{"formula": "CsKAuSn", "sg": "I-42m", "xc": "r2SCAN", "volume [Å³ per atom]": 48.3}
{"formula": "Li4CaBi2", "sg": "R-3m", "xc": "PBE", "formation energy from the elements [eV per atom]": -0.65}
{"formula": "CsFeRu2O8", "sg": "C2/m", "xc": "r²SCAN+U", "formation energy from the elements [eV per atom]": -1.27}
{"formula": "SrHf2O4F2", "sg": "P21/c", "xc": "HSE06", "theoretical smallest direct band-gap energy E_g,dir [eV]": 5.86, "theoretical E_g (with SOC) [eV]": 5.86}
{"formula": "HgTi4TaF4", "sg": "Cm", "xc": "r²SCAN+rVV10", "volume [Å³ per atom]": 14.9}
{"formula": "ZrReSi", "sg": "P-62m", "xc": "PBE", "formation energy from the elements [eV per atom]": -0.77}
{"formula": "Cr3O8", "sg": "P-1", "xc": "r2SCAN", "volume [Å³ per atom]": 13.7}
{"formula": "MnCoB", "sg": "Fmmm", "xc": "PBE", "formation energy from the elements [eV per atom]": -0.30}
{"formula": "Co2O3", "sg": "C2/m", "xc": "r²SCAN+U+rVV10", "maximum atomic magnetic moment μ_max [μB]": 2.71, "J_s [T]": 0.00, "E(lowest non-FM order) − E(FM) [meV per magnetic atom]": -135}
{"formula": "Ce2CoNi3", "sg": "R-3m", "xc": "PBE", "modulus of elasticity in shear [GPa]": 41.8, "Young's modulus [GPa]": 113}
{"formula": "CaHfO3", "sg": "Cmcm", "xc": "r2SCAN", "net magnetic moment μ [μ_B/atom]": 0.00}
{"formula": "CsNa3O2", "sg": "R-3m", "xc": "rev-vdW-DF2", "exfoliation energy (E_exf) [meV Å⁻²]": 10.1}
{"formula": "YbBi2", "sg": "Cmcm", "xc": "r2SCAN", "volumetric mass density [g/cm³]": 10.92, "ΔE vs. competing phases [meV/atom]": -8, "atomization energy per atom [eV per atom]": 2.81, "density of states at the Fermi energy [per eV per atom]": 0.54}
{"formula": "NaBF4", "sg": "I4_1/a", "xc": "PBE", "volumetric mass density [g/cm³]": 2.56, "ΔE vs. competing phases [meV/atom]": 28, "atomization energy per atom [eV per atom]": 4.92, "lab value": "NaBF4 (Cmcm): density = 2.47 g/cm³ (293.15 K)"}
{"formula": "Rb2WBr6", "sg": "I4/mmm", "xc": "r2SCAN", "net magnetic moment μ [μ_B/atom]": 0.00}
{"formula": "TlRhSn2S6", "sg": "Cmcm", "xc": "r²SCAN+rVV10", "volumetric mass density [g/cm³]": 4.77, "ΔE vs. competing phases [meV/atom]": -36, "atomization energy per atom [eV per atom]": 3.95}
{"formula": "LiAgBi2Se4", "sg": "P-3m1", "xc": "HSE06", "theoretical smallest direct band-gap energy E_g,dir [eV]": 1.53}
{"formula": "Li2(OH)Cl", "sg": "P4mm", "xc": "r²SCAN+rVV10", "net magnetic moment μ [μ_B/atom]": 0.00}
{"formula": "UBN", "sg": "Cmcm", "xc": "r2SCAN", "bulk modulus B_0 [GPa]": 191}
{"formula": "Gd2Co17", "sg": "R-3m", "xc": "r2SCAN", "maximum atomic magnetic moment μ_max [μB]": 7.31, "J_s [T]": 0.69, "abs((N_↑ − N_↓)/(N_↑ + N_↓)) at E_F [%]": 68, "E(lowest non-FM order) − E(FM) [meV per magnetic atom]": -36, "lab value": "saturation magnetisation = 0.73 T (Th2Zn17 type, 298 K)"}
{"formula": "tetragonal CoSe", "sg": "P4/nmm", "xc": "r2SCAN", "volume [Å³ per atom]": 19.9, "lab value": "CoSe (P63/mmc): volume = 15.12 Å³/atom (diffraction)"}
{"formula": "MgScS2", "sg": "R-3m", "xc": "r2SCAN", "net magnetic moment μ [μ_B/atom]": 0.00}
{"formula": "MgZnBe2Se4", "sg": "I-4", "xc": "r²SCANh", "formation energy from the elements [eV per atom]": -1.06}
{"formula": "Rb2Nb3Tc3Te6", "sg": "Pm", "xc": "HSE06", "theoretical VBM–CBM gap [eV]": 0.15}